DFT results

MoSi2W3 (Fmm2, orthorhombic), -2% [100] uniaxial strain
functional: PBEsol
volume: 14.2 Å³/atom

NiPt3 (P4/nmm, tetragonal)
functional: PBEsol
volume: 13.9 Å³/atom

Cl4Cs2Mn (I4/mmm, tetragonal)
functional: PBEsol
remark: not the ground state
elastic constant C33: 37.60 GPa
elastic constant C44: 4.83 GPa
largest spin moment on one atom: 4.451 μB
Poisson's ratio (Hill average): 0.314
longitudinal speed of sound in a polycrystal: 3.023 km/s
transverse speed of sound in a polycrystal: 1.574 km/s
experiment: ordered moment 4.9 μB (α (low-temperature, K2NiF4 type), for Mn, 4.2 K, neutron diffraction)

CuIrMo4TaW (Pmm2, orthorhombic), ε_biax = +2% in the (010) plane
functional: HSE06
volume: 15.6 Å³/atom

hexagonal close-packed Ru, ε_biax = +1.6% in the (0001) plane
functional: PBEsol
density of states within about 0.2 eV of the Fermi level: 0.793 states/eV per atom
mean Fermi velocity: 6.806 10⁵ m/s
energy relative to the unstrained cell: 14.10 meV/atom
mean in-plane stress, positive in tension: 10.24 GPa

Zr4V4SiGe3 (Pm)
functional: HISS
volume: 16.4 Å³/atom

wolframite-type MoNiO4 (P2/c, monoclinic), at 5 gigapascals
functional: PBEsol+DMFT
calculated band gap: 2.64 eV
experiment: MoNiO4 (P2/c) at ambient pressure: band gap 1.7 eV (polycrystal, 295 K, optical reflectance edge)

AlAs3Ga4N2 (R3m, rhombohedral), ε_biax = -1% in the (0001) plane
functional: PBEsol
volume: 17.4 Å³/atom

AsBGaP (Pmm2, orthorhombic)
functional: RPA@r2SCAN
formation energy: -0.19 eV/atom

Co5Pb (Cmmm, orthorhombic), FM state
functional: mBEEF
density of states within about 0.4 eV of the Fermi level: 0.580 states/eV per atom
spin polarisation near the Fermi level: -39.55 %
largest spin moment on one atom: 1.696 μB

B4GaMn2W (Pmmm, orthorhombic)
functional: PET-OMat-S (machine-learned potential)
lowest optical phonon at the zone centre (negative if imaginary): 93.53 cm⁻¹

HfKO6TiY (F-43m, cubic)
functional: PBE0
calculated band gap: 4.52 eV

C34H16 (P21/c)
functional: r2SCAN+D3(BJ)
mean electron effective mass: 1.29 m_e

Ni5Si (P-62m, hexagonal), +2.25% [11-20] uniaxial strain
functional: TPSS
density of states within about 0.2 eV of the Fermi level: 1.255 states/eV per atom

La2InGa (P4/mmm)
functional: HSE06
calculated band gap: 0.00 eV

AgSnZr6 (Pm-3, cubic)
functional: PBEsol
remark: without LO-TO splitting
highest zone-center phonon frequency: 250 cm-1

Al4Ge4Te3S (Pm)
functional: LDA
remark: doubtful: it includes the strain energy of another functional's geometry
formation energy: -0.33 eV/atom

As2BaPt (Cmcm, orthorhombic)
functional: r2SCAN
remark: doubtful: it includes the strain energy of another functional's geometry
formation energy: -0.97 eV/atom

Na2O5Sn2 (C2/m, monoclinic)
functional: MACE-MPA-0 (machine-learned potential)
shear modulus (Hill average): 23.45 GPa
Young's modulus (Hill average): 61.60 GPa
Poisson's ratio (Hill average): 0.313
longitudinal speed of sound in a polycrystal: 4.658 km/s
transverse speed of sound in a polycrystal: 2.429 km/s
elastic Debye temperature: 315.5 K

Ni3Si5V3W (R3m, rhombohedral)
functional: MACE-MPA-0 (machine-learned potential)
elastic constant C44: 75.82 GPa
Poisson's ratio (Hill average): 0.378
longitudinal speed of sound in a polycrystal: 5.577 km/s
transverse speed of sound in a polycrystal: 2.468 km/s
elastic Debye temperature: 343.4 K

C14H20MnN2S10 (P-1, triclinic)
functional: optB88-vdW
remark: doubtful
hole mass (harmonic mean over directions): 2.632 m_e

AlPd2Y (P63/mmc, hexagonal), ε_biax = +1% in the (0001) plane
functional: r2SCAN-L
density of states within about 0.2 eV of the Fermi level: 0.575 states/eV per atom
energy relative to the unstrained cell: 1.919 meV/atom
mean in-plane stress, positive in tension: 1.783 GPa

O5PRbTi (Pna21, orthorhombic), at 5 gigapascals
functional: r2SCAN
remark: without LO-TO splitting
highest zone-center phonon frequency: 1145 cm-1

MoO12W3 (I4mm, tetragonal), at 12 gigapascals
functional: HSE06
lattice constant a: 7.369 Å
lattice constant c: 7.693 Å
density: 6.674 g/cm³
mean distance to the nearest neighbour: 1.793 Å
shortest distance from Mo to its first shell of neighbours: 1.702 Å
longest distance from Mo to its first shell of neighbours: 1.856 Å

ScSiTe3 (R-3, rhombohedral)
functional: r2SCAN+D3(BJ)
volume: 30.5 Å³/atom

F7Li2NiZn (Ima2, orthorhombic)
functional: PBE+U
volume: 12.3 Å³/atom

Cr7Sn (I4/mmm, tetragonal)
functional: PBEsol
remark: doubtful
volume: 12.4 Å³/atom

Ba4Mg3Zn (P4/mmm, tetragonal)
functional: r2SCAN
elastic constant C33: 25.55 GPa
elastic constant C44: 17.60 GPa
Poisson's ratio (Hill average): 0.230
longitudinal speed of sound in a polycrystal: 3.053 km/s
transverse speed of sound in a polycrystal: 1.809 km/s
elastic Debye temperature: 174.9 K

AgCu (P4/mmm)
functional: PBEsol
elastic Debye temperature: 286.9 K

Cd4MgSSe4 (R3m, rhombohedral)
functional: r2SCAN
formation energy: -0.90 eV/atom

Ga2Si2O7 (C2/m)
functional: PBEsol
remark: without LO-TO splitting
highest zone-center phonon frequency: 1197 cm-1

In3Se4 (R-3m, rhombohedral)
functional: rVV10
volume: 26.5 Å³/atom